Computed values

trigonal Er1 Na1 P2 S6 in P-31c by r²SCAN+rVV10 -> formation energy -1.05 eV/atom
rhombohedral As1 Hf2 Te2 in R-3m by r²SCAN+rVV10 -> volume 25.8 Å³/atom
orthorhombic yttrium tin germanide YSnGe (041) in Cmcm, slab: large by r²SCAN -> adsorption energy of H by r2SCAN -0.206 eV
PdTe5 in P-3m1 by r²SCAN -> density 7.19 g/cm³, energy above competing phases 67 meV/atom, cohesive energy 2.68 eV/atom, states at Fermi level 0.39 per eV per atom
hexagonal zirconium nitride ZrN in P63/mmc by r²SCAN -> volume 12.1 Å³/atom; vs measured: ZrN (Fm-3m): volume = 11.99 Å³/atom (diffraction)
orthorhombic N2 Si1 Zn1 in Pmc21 by HSE06 -> formation energy -0.82 eV/atom
tetragonal Gd2Os intermetallic in I4/mmm by r²SCAN+rVV10 -> barrier to sliding 7.54 meV/Å², barrier to sliding, at the harder gap if there are two 7.54 meV/Å²
V5C2 in C2/m, (201) surface by r²SCAN -> surface energy 2.99 J/m2
monoclinic As4 Ba3 Si2 (001) in C2/c by r²SCAN -> semilocal electron affinity 2.81 eV, semilocal ionisation energy 3.86 eV
hexagonal diamond Si in P63/mmc, (10-12) surface by r²SCAN -> surface energy 1.69 J/m2; vs measured: Si (Fd-3m): surface energy = 1.24 J/m²
Sr2Ca2NF5 in Immm by r²SCAN+rVV10 -> volume 16.2 Å³/atom
tetragonal thallium mercury tin bromide Tl24Hg7SnBr40 in I-4m2 by HSEsol -> calculated band gap 2.28 eV
AuInO2 in P63/mmc by r²SCAN -> net magnetic moment 0.00 μB/atom
triclinic Fe1 H48 Mn8 Na7 Sr8 (001) in P1 by r²SCAN (remark: may be polar) -> surface energy 0.39 J/m2
rhombohedral calcium gallium antimonide CaGa2Sb2 in R-3m by r²SCAN -> energy of the cheapest swap of two unlike atoms 1.59 eV
rhombohedral B2 C1 Th1 in R-3m by GGA-PBEsol -> volume 12.1 Å³/atom
β-NaGaO2 by r²SCAN -> electrons' distance to the next band at their edge 3.73 eV, holes' least distance to the next band, among the states near their edge 0.00 eV, hole mass in the lightest direction 1.83 mₑ, hole mass in the heaviest direction 7.99 mₑ, distance from the holes' edge to the other spin's 0.00 eV, holes' distance to the next band at their edge 0.05 eV
monoclinic Bi5 Nb1 O15 Ti1 W1 in Cc by HSE06 -> calculated least direct gap 3.33 eV, calculated band gap with spin-orbit coupling 3.12 eV
perovskite YGaO3, Br interstitial by the study of a defect (r²SCAN, against HSE06's band edges) -> defect's formation energy in mid-gap, under the growth that favours it 8.97 eV, interstitial's formation energy in mid-gap, from its element 7.89 eV
InTa7O19 in P-6c2, (0001) surface by r²SCAN -> surface energy 1.55 J/m2
rhombohedral F1 Gd1 O1 in R-3m by r²SCAN+U ΔSCF, scaled to measurement -> estimated energy of Ce³⁺'s lowest 4f-5d absorption 3.40 eV
hexagonal scandium copper aluminum germanide Sc3CuAl3Ge2 (21-30) in P-62m by r²SCAN -> surface energy 1.34 J/m2
tetragonal Ge1 Si3 in P-4m2, O interstitial by r²SCAN -> volume that one added O atom takes up 12.8 Å³, change of the cell's net moment with one O atom added 0.00 μB
orthorhombic yttrium aluminum nitride YAl2N3 in Cmc21 by an optimally tuned hybrid with spin-orbit coupling -> calculated band gap 3.89 eV